First-principles data

[DFT-PBEsol] TiGeO4 [Cmmm], neutral Ti vacancy, 24-atom cell, from the pure elements: formation energy E_f = 14.9 eV
[DFT-PBEsol] disodium disulfide [P31m, trigonal], neutral native Na interstitial, supercell of 36 atoms, under sulfur-rich conditions (remark: doubtful: it includes the strain energy of another functional's geometry): formation energy E_f = 1.5 eV
[DFT-PBEsol] calcium cobalt arsenide CaCo₂As₂, (101)-cut slab, slab thickness of about 11 Å, indexed in the ordered cell, As atoms nearest the surface replaced with Sb: electronic DOS in a window of about ±0.2 eV centered on the Fermi energy = 0.806 states/eV per atom, degree of spin polarisation around E_F = 1.51 %, maximum spin magnetic moment on a single atom = 0.034 μ_B
[PBE0@PBE] corundum-type diindium trioxide: computed band-gap energy = 3.1 eV; vs expt.: optical gap 3.7 eV (corundum (α))
[PET-OMAD-S (machine-learned potential)] Sc5InN6 [C2/m], neutral N vacancy (next to 6 Sc), 36-atom cell, from the pure elements: formation energy E_f = 4.1 eV
[PBE+D3(BJ)] Bi₃SbTe₆ [Cm, monoclinic], neutral Te monovacancy (site 2 of 6), 30-atom cell, chemical potentials of the pure elements: formation energy E_f = 2.0 eV
[DFT-PBE] zirconium titanium nitride ZrTi₂N₃ [I4/mmm, tetragonal], (1 1 0) slab, film thickness 4.4 Å: average nearest-neighbour interatomic distance = 2.100 Å, z_max − z_min of the slab's atomic positions = 2.251 Å, minimum nearest-neighbour distance = 2.064 Å
[HSE06@PBE] greenockite (cadmium monosulfide): computed smallest direct gap = 2.045 eV; vs expt.: band gap 2.42 eV
[MACE-MPA-0 (machine-learned potential)] CoAg [R-3m], (11-20) surface, 8.1 Å film: specific surface energy = 0.9 J m-2
[DFT (LDA)] ordered Ge₀.₇₅Si₀.₂₅ [P4̄m2, tetragonal], substitutional As on the Si site, substituted fraction x = 1/8: computed energy of the lowest unoccupied state relative to the highest occupied state = 0.000 eV
[vdW-DF-cx] ordered Sn₀.₅Ge₀.₅O₂ [Cmmm, orthorhombic], (1 0 0) slab, film thickness 13.1 Å (remark: doubtful: it includes the strain energy of another functional's geometry): specific surface energy = 1.3 J m-2
[non-SCC DFTB (tight binding)] Si₅C₃ [Cm, monoclinic], (0 1 0) slab, film thickness 4.8 Å: specific surface energy = 1.2 J m-2